r²SCAN run on TiS2, sheet finished: calculated direct band gap = 0.637 eV
PBEsol run on trigonal Au2CoAl in P3m1, No. 156, at 2.5 GPa finished: average DOS within approximately ±0.2 eV of the Fermi level = 0.643 states/eV per atom, Fermi velocity averaged over the Fermi surface = 3.704 10⁵ m/s, spin polarisation near the Fermi level = -37.94 %, maximum local spin moment = 1.184 μ_B
r²SCAN run on GeHgSTe in P4/mmm finished: average DOS within approximately ±0.2 eV of the Fermi level = 0.245 states/eV per atom, Fermi velocity averaged over the Fermi surface = 7.219 10⁵ m/s
PBEsol run on cubic Na3AsS4 in P-43m, No. 215, on the lattice of Na3TaS4 finished: mean nearest-neighbour (NN) spacing = 2.418 Å, mean distance d_avg of the 4 nearest atoms from the As site = 2.183 Å
PBEsol run on GaSe, sheet, +0.8% uniaxial strain along a shortest lattice vector finished: VBM depth below vacuum = 5.86 eV
LDA run on trigonal Mg2ZnO3 in P-3m1, No. 164, -1% uniaxial strain along [0001] finished: calculated direct band gap = 3.056 eV
PBEsol run on cubic NiSi in Fm-3m, No. 225 finished: formation enthalpy = -0.04 eV/atom; vs experiment: NiSi (Pnma): formation enthalpy = -85.9 kJ/mol
SevenNet-l3i5 (machine-learned potential) run on BaSrHfZrO6 in P42/mmc finished: formation enthalpy = -3.29 eV/atom
vdW-DF-C09 run on trigonal FeNi2O3 in P-3m1, No. 164, -0.8% biaxial strain in the (10-10) plane (remark: not the ground state) finished: mean atomic volume = 9.1 Å3/atom
PBE run on MoSeTe, sheet (remark: doubtful) finished: EA = 4.22 eV
HSEsol run on rhombohedral Cd2Zn3S4Se in R3m, No. 160 finished: calculated direct band gap = 2.205 eV
PBE run on tetragonal MnO in P42/mmc, No. 131 (remark: not the ground state) finished: mean atomic volume = 11.6 Å3/atom; vs experiment: MnO (Fm-3m): volume = 10.96 Å³/atom (diffraction)
r²SCAN run on monoclinic Mg2P2O7 in C2/m, No. 12, on the lattice of Mg2As2O7 finished: mean nearest-neighbour (NN) spacing = 1.653 Å, mean distance d_avg of the 4 nearest atoms from the P site = 1.550 Å
PBEsol run on AgLi3H8N4 in I-4, +3% biaxial strain in the (001) plane, other dimensions held finished: mean nearest-neighbour (NN) spacing = 1.315 Å, minimum first-shell coordination distance d_min of Ag = 2.421 Å, longest Ag–neighbour distance in the first coordination sphere = 2.738 Å
PBE run on cubic FeNi2O4 in Fd-3m, No. 227, -1.5% biaxial strain in the (001) plane (remark: doubtful) finished: average DOS within approximately ±0.4 eV of the Fermi level = 0.748 states/eV per atom
LDA (VWN) run on trigonal Si6O in P-31m, No. 162 finished: average DOS within approximately ±0.2 eV of the Fermi level = 0.352 states/eV per atom